Simulation summary

SbBN2 (Pmma, #51)
functional: DFT-LDA
electronic DOS in a window of about ±0.2 eV centered on the Fermi energy: 0.473 states/eV per atom

Mg7ZnO8 (P2/m, #10), pressure: 4.5 GPa
functional: GGA-PBE
CBM effective mass: 0.35 mₑ

In2GaAlS6 (R3, #146), R3 ordering, 62% unlike pairs
functional: PET-OMAD-S (machine-learned potential)
ΔH_f: -0.7 eV per atom

Y2GeSiO7 (Cm, #8)
functional: GGA-PBEsol
CBM effective mass: 0.47 mₑ

TeMoO6 (P4mm, #99)
functional: rSCAN
CBM effective mass: 0.33 mₑ

Na2NiCl4 (I41/amd, #141), (001) biaxial strain, ε = +1.5%
functional: GGA-PBEsol
remark: doubtful
spin polarisation near the Fermi level: -99.68 %

Zn5SSe3Te (Imm2, #44), (001) biaxial strain, ε = +1.5%
functional: GGA-PBEsol
theoretical minimum direct band gap: 1.046 eV

diamond cubic Sn, +0.8% strain applied along the [001] axis
functional: GGA-PBE
V/N: 37 Å^3/atom
observed: unstrained Sn (Fd-3m): volume = 34.19 Å³/atom (diffraction)

GeSi2 (I-4m2, #119), (001) biaxial strain, ε = -0.5%
functional: GGA-PBEsol
strain perpendicular to the (001) plane: 0.395 %

NbOI2 (C2), -3% uniaxial strain along [001], other dimensions held
functional: PBE+D3(BJ)
wavenumber of the lowest-lying optical phonon at the Brillouin zone centre (negative if imaginary): 52.72 cm⁻¹

AuCuSn2 (P-3m1, #164)
functional: GGA-PBE
cell length a: 4.310 Å
cell parameter along the c axis: 5.335 Å
density: 9.635 g cm⁻³
⟨d_NN⟩: 2.719 Å
minimum first-shell distance around Sn: 2.770 Å
longest Sn bond length in the first coordination shell: 2.880 Å
observed: a = 4.26, c = 5.269 Å (single crystal, X-ray diffraction)

HfTa2NbN4 (Cmmm, #65), pressure: 3 GPa
functional: GGA-PBE
V/N: 11 Å^3/atom